Simulation summary

Crystal & Space group & System & Method & Remark & Result & experimental value \\
\hline
Ti₂CSn MAX phase & No. 194 & Pb_Sn defect, 1 out of 8 & PBE & - & a-axis lattice constant 3.181 Å; unit-cell parameter c 13.82 Å; average bond length at the dopant site (12 nearest neighbors) 3.089 Å; volume change per atom 0.583 % & - \\
(001) NiCoB₂ surface & No. 11 & t_film = 10.7 Å & r2SCAN & - & E_vac − E_F 4.60 eV & - \\
VMnB8 & P2/m & (110) surface, 4.9 Å film & MACE-MPA-0 (machine-learned potential) & - & surface energy σ 2.00 J m⁻² & - \\
Ag & Fm-3m & (111) surface, 21.1 Å film & MEAM (force field) & - & surface energy σ 0.83 J m⁻² & Ag (Fm-3m): mean surface energy = 1.1 J/m² \\
In₅PAs₂Sb₂ & No. 8 & neutral Va_As defect (site 2 of 2), 30-atom supercell, referenced to the pure elements & PET-OMat-S (machine-learned potential) & - & formation energy E_f 2.01 eV & - \\
SnSSe & P3m1 & Bi substituting for Sn (next to 6 S), 1 in 8 & rev-vdW-DF2 & doubtful & total spin magnetic moment of the cell 0.253 μB; largest on-site spin moment 0.017 μB & - \\
3R-MoS₂ & - & 2D form, number of layers: 5 & LDA & doubtful & IP 5.39 eV & MoS2 (2H monolayer, P63/mmc): ionisation energy = 6.02 eV (monolayer, UPS) \\
(11-20) GaAlPSb surface & No. 160 & t_film = 6.2 Å & PBE & - & IP 5.03 eV & - \\
Mg3Zn2HgO6 & C2 & (100) surface, 9.8 Å film & PBE & - & calculated direct gap E_g,dir 1.410 eV & - \\
PtNiSi₂ & No. 99 & - & PBEsol & - & a-axis lattice constant 3.266 Å; unit-cell parameter c 4.848 Å & - \\
ferroelectric LiNbO₃ & No. 161 & - & HSE06@PBE & - & calculated direct gap E_g,dir 5.500 eV & smallest direct gap = 3.8 eV (single crystal, optical absorption) \\
Ti₅Al₂C₃ MAX phase & - & neutral Al_Ti defect (site 3 of 3), 40-atom supercell, referenced to the pure elements & SevenNet-0 (machine-learned potential) & - & formation energy E_f 1.76 eV & - \\
Li7AgAuN3 & R3m & - & HSE06 & - & calculated band gap E_g 1.30 eV & - \\
PdAu3 & I4/mmm & - & PBEsol & - & a-axis lattice constant 4.062 Å; unit-cell parameter c 7.910 Å; ρ 17.75 g cm⁻³; mean NN distance 2.835 Å; minimum distance between any two atoms 2.835 Å & - \\
YTaO₄ & No. 4 & H_O defect (site 2 of 4), 1 out of 16 & PBEsol & doubtful: it includes the strain energy of another functional's geometry & substitution energy 5.28 eV & - \\
ZrSiC2 & R3m & (11-20) surface, 6.6 Å film & PET-OMAD-S (machine-learned potential) & - & surface energy σ 1.41 J m⁻² & - \\